Calculated properties

| crystal | symmetry | case | theory | remark | result | experimental value |
|---|---|---|---|---|---|---|
| chalcopyrite zinc tin nitride | - | - | r2SCAN | without LO-TO splitting | highest phonon wavenumber at q = 0 (without LO–TO splitting) 661 1/cm | - |
| GaAlN2 | Cm | - | r2SCAN+SOC | - | computed direct band gap 3.475 eV | - |
| InZrAg | P6_3/mmc | - | PBEsol | - | incompressibility 111 GPa | - |
| β-vanadium pentoxide | - | +2.4% (001) biaxial strain | r2SCAN+D3(BJ) | - | softest optical mode frequency at q = 0 (negative if unstable) 80.06 1/cm | - |
| HgZnS2 | Pna21 | - | vdW-DF3-opt1 | - | cell volume per atom 22 Å³ per atom | - |
| SrLi2Al3 | P6/mmm | - | HISS | - | cell volume per atom 20 Å³ per atom | - |
| tetragonal barium metaplumbate | - | +1% (100) biaxial strain | optPBE-vdW | doubtful: the gap is so narrow that the bands may be crossed or inverted | computed bandgap 0.0 eV | - |
| BeCd3Te4 | P-43m | - | MS2 | doubtful: it includes the strain energy of another functional's geometry | E_f -0.4 eV atom⁻¹ | - |
| β-GaS | P63/mmc | - | DSH | - | computed direct band gap 3.308 eV | smallest direct gap 2.92 eV (modulated reflectance at room temperature) |
| Cs4Na2Li2TeSe3 | Fmm2 | - | r2SCAN+D3(BJ) | - | average ε∞ 3.921; directionally averaged long-wavelength refractive index 1.980 | - |
| TiTa2Cr | P4/mmm | - | LDA | without LO-TO splitting | highest phonon wavenumber at q = 0 (without LO–TO splitting) 256 1/cm | - |
| ceria (CeO2) | - | strained +3% in shear between [001] and [110] | r2SCAN | - | computed direct band gap 2.292 eV | unstrained CeO2 (cubic fluorite, Fm-3m): smallest direct gap 3.27 eV (powder, UV-vis absorption) |